DFT results

compound, symmetry, case, theory, remark, result, experiment
C12H12CrO6, R3, at 0.5 GPa, HSE06+D3(BJ), -, calculated energy band gap 4.4 eV, -
Pb₃Zn₃SeTe₅, #156, -, PBE0@PBE, -, calculated energy band gap 1.2 eV, -
Pt-Pd-Cu compound PtPd₄Cu₃, #47, -, PBEsol, -, Debye temperature (elastic) 316.6 K, -
BaZn2As2, P-3m1, -, PET-OMAD-S (machine-learned potential), -, B0 52 GPa, -
NaCd₂InS₄ (sodium cadmium indium sulfide), #25, -, r²SCAN, -, calculated energy band gap 1.1 eV, -
Y₂Co₄Si₃P, #99, -, HSE06, -, calculated energy band gap 0.0 eV, -
double perovskite Ba₂CuOsO₆, -, under biaxial strain of -3% in the (001) plane, PBEsol, -, net spin moment 0.1 μB per atom, -
Gd-Ag-In compound Gd₂Ag₂In, #127, constrained to the Gd₂Ni₂In lattice, r²SCAN, -, N(E) within ~0.2 eV of EF 0.535 states/eV per atom; degree of spin polarisation around EF 0.60 %; largest local spin magnetic moment μ_spin 7.186 μ_B, -
Ca₃RuO₆ (calcium ruthenium oxide), #12, constrained to the Ba₃RuO₆ lattice, PBEsol, -, degree of spin polarisation around EF 92.84 %; largest local spin magnetic moment μ_spin 1.250 μ_B, -
Hf₂TlN (hafnium thallium nitride), #160, -, r²SCAN, -, N(E) within ~0.2 eV of EF 0.366 states/eV per atom; average vF 4.799 10⁵ m/s, -
Ti8Al4CN3, P-3m1, -1% uniaxial strain along [1-100], r²SCAN, -, "N(E) within ~0.4 eV of EF 0.416 states/eV per atom; E_strain 1.320 meV per atom; uniaxial stress (+ tensile, − compressive) -3.078 GPa", -
Sr₃ZnSb₂O₉, #164, -, r²SCAN, doubtful, mh* (harmonic average over directions) 0.997 m_0, -
ordered Ga₀.₅Al₀.₃₇₅In₀.₁₂₅As₀.₇₅Sb₀.₂₅, #8, +1.2% uniaxial deformation along [100], GLLB-SC, -, calculated direct band gap 0.755 eV, -
ordered Zn₄Al₀.₅Ga₀.₅, #12, under biaxial strain of -0.5% in the (001) plane, HSE06, doubtful: it relaxed to a cell whose proportions differ from the given one's by over 8%, calculated energy band gap 0.0 eV, -
C₃₆H₂₂Br₃N₁₀, #2, at a pressure of 0.5 GPa, HSE06+D3(BJ), "doubtful: the run may have ended in a false, metastable or unconverged electronic or spin state", net spin moment 0.0 μB per atom, -
LaAlO3, P3m1, -, PBEsol, -, atomic volume 13 Å³ per atom, LaAlO3 (Pm-3m): volume 11.08 Å³/atom (diffraction)